Computed values

PET-OMat-S (machine-learned potential) predicts that AlB2-type titanium diboride ((0001) biaxial strain, ε$_{∥}$ = +2%, ε$_{⊥}$ = 0) (remark: without LO-TO splitting) has a highest optical phonon frequency at Γ of 809 cm^-1.
DFT-PBEsol gives GaAlSb$_{2}$ (space group P-4m2) (external pressure of 2 GPa) (remark: without LO-TO splitting) a highest optical phonon frequency at Γ of 338 cm^-1.
DFT-PBEsol predicts that WNb (space group Pm-3m) (remark: without LO-TO splitting) has a highest optical phonon frequency at Γ of 235 cm^-1.
DFT-PBEsol gives rock-salt BaS (space group Fm-3m) (remark: without LO-TO splitting) a highest optical phonon frequency at Γ of 147 cm^-1. Experimentally, it has a highest zone-centre phonon of 150 cm⁻¹ (infrared reflection TO mode).